DFT results

At the r2SCAN level, LiSr2SiO4F [P21/m] shows a shortest Si–O distance of 1.61 Å, a shortest Li–O distance of 2.00 Å, a shortest Li–F distance of 2.01 Å and a shortest Sr–O distance of 2.36 Å.
At the r2SCAN level, the barium copper oxide Ba4Cu2O7 [P21/c] (at 300 K) shows an a-axis phonon thermal conductivity κph of 4.0 W/(m K), a lattice thermal conductivity along [010] of 3.7 W/(m K) and a lattice thermal conductivity along the c axis of 3.8 W/(m K).
According to r²SCAN+U, sarcopside iron(II) phosphate (at 300 K) has a cubic anharmonicity of the forces at classical thermal amplitudes as a percentage of the harmonic term of 14, a percentage share of four-phonon interactions in the scattering of heat-conducting phonons of 8 and a percentage contribution of tunneling to thermal conductivity of 9.
At the r²SCAN+rVV10 level, the K-Mg-Bi compound KMgBi [P4/nmm] (remark: without LO-TO splitting) shows a top zone-centre optical mode of 255 cm⁻¹.
According to HSE06 + SOC, p-type carriers in barium palladium oxide Ba2PdO3 [Immm] has a thermopower at room temperature for a doping level of 1e+18 cm⁻³ of 628 μV K⁻¹, a thermopower at room temperature for a doping level of 1e+19 cm⁻³ of 430 μV K⁻¹, a thermopower at room temperature for a doping level of 1e+20 cm⁻³ of 232 μV K⁻¹ and a thermopower at room temperature for a doping level of 1e+21 cm⁻³ of 51 μV K⁻¹.
At the r²SCAN+U level, the manganese gallium fluoride MnGaF5 [C2/c] shows a cV(298 K) of 0.669 J/g·K.
According to r²SCAN+U+rVV10, monoclinic chromium(III) iodide (at 600 K) has a median velocity of phonons carrying heat along the best-conducting direction of 1.2 km s⁻¹ and a median relaxation time τ of the heat carriers in the direction of maximum thermal conductivity of 7.5 ps.
According to PBEsol + SOC, the strontium magnesium iridium silicide SrMgIr2Si [P4/nmm] has an intrinsic resistivity at 300 K of 18.0 μΩ-cm.
At the HSE06 level, strontium pyrotantalate [Fd-3m] shows a high-frequency dielectric constant ε∞ of 4.22, an optical refractive index of 2.05, a birefringence of 0.000, an optical reflectivity at photon energies below Eg of 0.119 and an optical polarizability of 18.6 Å³ per formula unit.
At the r²SCAN+U level, the manganese scandium fluoride MnScF7 [P21] (remark: without LO-TO splitting) shows a top zone-centre optical mode of 708 cm⁻¹.
At the r²SCAN + SOC level, p-type carriers in potassium titanium sulfide K2TiS3 [C2/c] shows a thermopower at room temperature for a doping level of 1e+18 cm⁻³ of 597 μV K⁻¹, a thermopower at room temperature for a doping level of 1e+19 cm⁻³ of 400 μV K⁻¹, a thermopower at room temperature for a doping level of 1e+20 cm⁻³ of 206 μV K⁻¹ and a thermopower at room temperature for a doping level of 1e+21 cm⁻³ of 56 μV K⁻¹.
According to r²SCAN + SOC, p-type carriers in Ba4Au2AsP [P2/m] (remark: The undoped crystal's own electrons and holes change the coefficient by 10 μV/K or more up to 10¹⁹ per cm³ at 600 K and up to 10²⁰ at 900 K, and the second set's often at heavier doping and lower temperature too. Those values, of which some even have their sign reversed, hang on the gap, and on giving electrons and holes the same relaxation time. r2SCAN usually makes a gap too narrow. HSE06 gives these bands a gap of 0.93 eV) has a (S²σ/τ)_max at room temperature of 9.8 ×10¹⁰ W/(m K² s), a (S²σ/τ)_max at T = 600 K of 16 ×10¹⁰ W/(m K² s) and a (S²σ/τ)_max at T = 900 K of 20 ×10¹⁰ W/(m K² s).
According to r²SCAN+rVV10 and r²SCAN, the thallium lead zirconium sulfide Tl2PbZrS4 [C2/c] has a strongest infrared line wavenumber of 249 cm⁻¹, an intensity of the strongest IR band of 831 km/mol, an IR intensity summed over all modes of 5604 km/mol and a wavenumber of the highest-lying longitudinal polar phonon of 317 cm⁻¹.
According to r²SCAN + SOC, the tungsten molybdenum sulfide WMo3S8 [P-6m2] (remark: The undoped crystal's own electrons and holes change the coefficient by 10 μV/K or more up to 10¹⁸ per cm³ at 900 K, and the second set's often at heavier doping and lower temperature too. Those values hang on the gap, and on giving electrons and holes the same relaxation time. r2SCAN usually makes a gap too narrow) has an undoped conductivity σ divided by scattering time τ at 600 K of 0.00058 ×10¹⁸ per Ω m s and an undoped conductivity σ divided by scattering time τ at 900 K of 0.024 ×10¹⁸ per Ω m s.
According to r²SCAN+rVV10, the barium bismuth iron sulfide Ba2BiFeS5 [Pnma] has a theoretical minimum direct band gap of 1.33 eV and a theoretical band gap with SOC of 1.23 eV. Measurements on Ba2BiFeS5 (Pnma) find a band gap of 1.28 eV (orthorhombic Pnma, powder, UV-vis-NIR absorption).
At the r2SCAN level, MgCdTe2 [Pmn21] shows a hole Fröhlich polaron binding energy of 25 meV and a Fröhlich polaron binding energy Ep (electron) of 12 meV.